DFT results

Li2Zn2AsP (space group Cm), +2.4% uniaxial strain along [100] / DFT-r2SCAN / volume 16.0 Å³/atom
Hf1 O3 Ra1 (space group #221) / DFT-r2SCAN / volume 15.0 Å³/atom
As1 P1 S6 Ti1 (space group #146) / rVV10 / volume 23.3 Å³/atom
V3PtN (space group Pmmm) / DFT-PBEsol / volume 11.7 Å³/atom
α-PbO2-type magnesium hydride, initial structure: Pbcn / DFT-PBEsol / volume 9.8 Å³/atom [experiment: MgH2 (P42/mnm): volume 10.27 Å³/atom (diffraction)]
arsenic sulfoiodide (space group #12) / DFT (LDA) / volume 25.5 Å³/atom
Ag1 Au1 Ti4 (space group #65) / DFT-PBEsol / volume 16.6 Å³/atom
Mg1 O4 Sc2 (space group #160) / TM / volume 12.3 Å³/atom
Ca2PtSe (space group R-3m) / PET-MAD-S 1.6+D3(BJ) (machine-learned potential) / volume 24.8 Å³/atom
I6 Na2 Pt1 (space group #148), uniaxial [11-20] strain of +1.5% / PET-OMat-S+D3(BJ) (machine-learned potential) / volume 33.5 Å³/atom
EuNiZnAl2 (space group Fmm2) / vdW-DF2 / volume 19.9 Å³/atom
Ba1 O4 Pt1 Tl2 (space group #119) / r2SCAN+D3(BJ)-ATM / volume 17.5 Å³/atom